Calculated properties

- trigonal Al1 N2 Sc1 (P3m1, #156), (11-20) face, 5.0 Å film: DFT-PBEsol electron affinity 2.59 eV
- hexagonal MoTe2, 2D slab, 1 layer: rev-vdW-DF2 electron affinity 3.97 eV [measured: MoTe2 (P63/mmc): electron affinity = 4.14 eV (film, 5.6 nm, UPS valence edge combined with the Tauc gap)]